DFT results

calcium difluoride (Pnnm) | DFT-PBEsol (remark: without LO-TO splitting) | highest optical phonon frequency at Γ 427 cm-1; vs experimental value: CaF2 (fluorite, Fm-3m): highest zone-centre phonon 323 cm⁻¹ (single crystal, 300 K, Raman spectroscopy)
Zr4TiNbN6 (P3m1) | DFT-r2SCAN | ΔEf -1.79 eV atom⁻¹
CuInAlGa3O8 (R3m) | BEEF-vdW (remark: doubtful: it includes the strain energy of another functional's geometry) | excess enthalpy over a mechanical mixture of F-43m CuInAl4O8 and F-43m CuInGa4O8 4.122 meV/atom
ordered Ga0.5Al0.5N (I-42d) | DFT-HSE06 | calculated smallest valence-to-conduction band gap at the same k-point 4.278 eV
AlB2-type tantalum diboride (P6/mmm) | HISS | calculated band gap 0.00 eV; vs experimental value: band gap 0 eV (metallic, no gap)
TaVSn2 (Imm2) | DFT-r2SCAN | volume 21.5 Å3/atom
Sr2CaI6 (P-62m) | MACE-MPA-0 (machine-learned potential) | elastic stiffness constant C11 26.18 GPa | elastic stiffness constant C12 35.81 GPa | elastic stiffness constant C13 20.48 GPa | elastic stiffness constant C33 30.80 GPa | elastic stiffness constant C44 12.37 GPa | highest phonon frequency at q = 0 for the cell used in the calculation 109.0 cm-1
ordered NaInS1.5Te0.5 (C2) | DFT-PBEsol | lowest zone-centre optic mode frequency (negative when imaginary) 53.82 cm-1 | ε∞ (isotropic average) 5.216 | static refractive index n(0) averaged over directions 2.284
PtZnGe4N4 (P42/mcm) | DFT-PBEsol | volume 31.2 Å3/atom
Y3GaSe2 (Immm), -2% biaxial strain in the (001) plane | PET-OMAD-S (machine-learned potential) | lowest zone-centre optic mode frequency (negative when imaginary) 87.65 cm-1
HfZrMoRh (F-43m) | DFT (LDA) | density of electronic states g(E) within roughly 0.2 eV on either side of the Fermi level 0.782 states/eV per atom | average Fermi velocity 3.999 10⁵ m/s
ordered LiTlS0.5TeSe0.5 (C2) | r²SCAN+D4 | electron band mass 0.20 m_0